Computed values

## RuSb2Te4 in C2/m, #12, spin-paired calculation
r²SCAN results
volume per atom: 32.6 Å3/atom

## SrGa2Ge2O8 in P21/c
r²SCAN results
volume per atom: 14.8 Å3/atom
measured: volume = 14.68 Å³/atom (diffraction)

## ZrTaV2Se6 in P63, #173
r2SCAN+rVV10 results
volume per atom: 20.9 Å3/atom

## Sc3Ti2Co2Pd13 in P4/mmm, #123
r²SCAN results
volume per atom: 15.0 Å3/atom

## LaBi2ScO6 in I4mm
r2SCAN+rVV10 results
volume per atom: 15.4 Å3/atom

## BiPaCl8 in Pnma, #62
rev-vdW-DF2 results
volume per atom: 32.4 Å3/atom

## Sr2LaO3 in I4/mmm, #139
r²SCAN results
volume per atom: 17.1 Å3/atom

## Mn2VO6 in P42/mnm
r2SCAN+U results
volume per atom: 9.5 Å3/atom

## FeVO3 in P21/c, #14
r2SCAN+U results
volume per atom: 9.8 Å3/atom

## MoMn3AlAs4 in P3m1
r2SCAN+rVV10 results
volume per atom: 18.7 Å3/atom

## Sc2V3Sb4 in P63/mmc, #194
r2SCAN+rVV10 results
volume per atom: 21.5 Å3/atom

## TaO2(NO3) in C2/c, #15
r2SCAN+rVV10 results
volume per atom: 12.1 Å3/atom

## NdMn2Ge2 in I4/mmm, #139
r²SCAN results
volume per atom: 19.0 Å3/atom

## Sr3MnO5 in P4cc, #103
r2SCAN+U results
volume per atom: 15.4 Å3/atom

## Ba8Ta9O27 in P4/mmm
r²SCAN results
volume per atom: 13.8 Å3/atom

## Ni7Mn23O40 in P-1, #2
r2SCAN+U results
volume per atom: 10.8 Å3/atom

## garnet-type Sr3Y2Ge3O12
r²SCAN results
volume per atom: 14.1 Å3/atom

## Sc2Be2C2S in P63/mmc, #194
r²SCAN results
volume per atom: 11.6 Å3/atom

## ZrNiP2 in P4/nmm, #129
r²SCAN results
volume per atom: 14.5 Å3/atom

## Ba2SiP4 in I-42d, #122
r²SCAN results
volume per atom: 26.1 Å3/atom

## ZrTa2O7 in P-1, #2
r2SCAN+rVV10 results
volume per atom: 12.2 Å3/atom

## Ni3Ga2Sb4 in P21/m
r2SCAN+rVV10 results
volume per atom: 18.5 Å3/atom

## Zr3Ti3Cr6Ge5Si in P-62m, #189
r²SCAN results
volume per atom: 15.8 Å3/atom

## Cs3MnBr5 in I4/mcm, #140
r2SCAN+U+rVV10 results
volume per atom: 38.4 Å3/atom
measured: volume = 39.83 Å³/atom (diffraction)

## ZrRuF8 in C2/c, #15
r2SCAN+rVV10 results
volume per atom: 13.9 Å3/atom

## Zr4AlGe in I422, #97, spin-paired calculation
r²SCAN results
volume per atom: 20.5 Å3/atom

## Na3Cu4O8 in C2/m, #12
r²SCAN results
volume per atom: 11.9 Å3/atom

## In5AlO4 in P4/nmm
r²SCAN results
volume per atom: 18.0 Å3/atom

## W7Se10S12 in P1
r2SCAN+rVV10 results
volume per atom: 23.3 Å3/atom

## BeMnAlBO6 in C2, #5
HSE06 results
volume per atom: 7.9 Å3/atom

## Ga3ZrO6 in P21/c
r²SCAN results
volume per atom: 11.1 Å3/atom

## BaBeB5 in P4mm, #99
r²SCAN results
volume per atom: 12.0 Å3/atom